Calculated properties

Ac6Si2O3N6 (P-1) by r2SCAN+rVV10 → formation energy from the elements -2.08 eV/atom
CoMoSi (Pnma) by r2SCAN → formation energy from the elements -0.41 eV/atom
CaSiF6 (P63/m) by r2SCAN → net magnetic moment μ 0.00 μB/atom
BN (R3m) by r2SCAN+rVV10, without spin-orbit coupling, averaged at 300 K, over all directions → average effective mass of holes 0.86 m0
ThPdOTe (P4/nmm) by HSE06 → net magnetic moment μ 0.00 μB/atom
Sc4GeS2 (Cmcm), (131) surface by r2SCAN+rVV10 → surface energy 1.25 J/m²
kesterite ZnAg2SiS4 by r2SCAN+rVV10 → theoretical energy band gap 2.13 eV; vs measured: ZnAg2SiS4 (Pc): optical gap = 3.28 eV (at an unstated temperature, by diffuse reflectance spectroscopy)
ordered Ga0.75Al0.25Sb0.25As0.75 (R3m) by HSE06 → mean atomic volume 24.4 Å³/atom
(10-10)-oriented ThGe surface (P63/mmc) by r2SCAN → surface energy 1.24 J/m²
RuNbSi2 (Pbam) by r2SCAN → shear modulus G 109 GPa, Young's modulus 280 GPa
Ta5C3N (Cm) by r2SCAN → formation energy from the elements -0.79 eV/atom
InAl3Sb4 (Pmc21) by HSE06 → theoretical energy band gap 1.32 eV
Pd2O3 (Cmmm) by r2SCAN → formation energy from the elements -0.41 eV/atom
Föppl-structure Li2O2 by HSE06 → theoretical energy band gap 4.69 eV; vs measured: optical gap = 3.0 eV (powder, 295 K, UV/Vis diffuse reflectance)
Na4InO (F-43m) by r2SCAN → mass density 2.62 g/cm3, ΔE vs. competing phases 155 meV per atom, E_coh 2.20 eV/atom, DOS(E_F) 0.22 per eV per atom
(301)-oriented PdCs2I2Cl4 surface (I4/mmm) by r2SCAN → surface energy 0.15 J/m²